Calculated properties

Se (selenium) [C2/c, monoclinic] / rev-vdW-DF2 / volume: 29 Å³ per atom; vs measured: Se (P21/c): volume 30.13 Å³/atom (diffraction)
Ir4Mg3Nb [I4/mmm, tetragonal] / r2SCAN+SOC / density of states within about 0.4 eV of the Fermi level: 0.256 states/eV per atom / energy relative to the P4/mmm order: 24.27 meV/atom
Al5Ni2Rh2Si3 [Fmm2, orthorhombic] / PET-OMat-S (machine-learned potential) / bulk modulus: 129 GPa
Cs2HfNa2Se4 [C222, orthorhombic] / MACE-MPA-0 (machine-learned potential) / formation energy: -1.3 eV per atom
AlBe2CuTe4 [I-42m, tetragonal] / DFT (PBEsol) (remark: without LO-TO splitting) / highest zone-center phonon: 473 cm⁻¹
CuIr3Zn4 [Cmcm, orthorhombic] / SCAN+rVV10 / density of states within about 0.4 eV of the Fermi level: 0.435 states/eV per atom
Co2CuSn4 [C2/m, monoclinic] / hybrid DFT (HSE06) / calculated band gap: 0.0 eV
CGa2Mn2Sc2 [C2/m, monoclinic] / MACE-MPA-0 (machine-learned potential) / volume: 15 Å³ per atom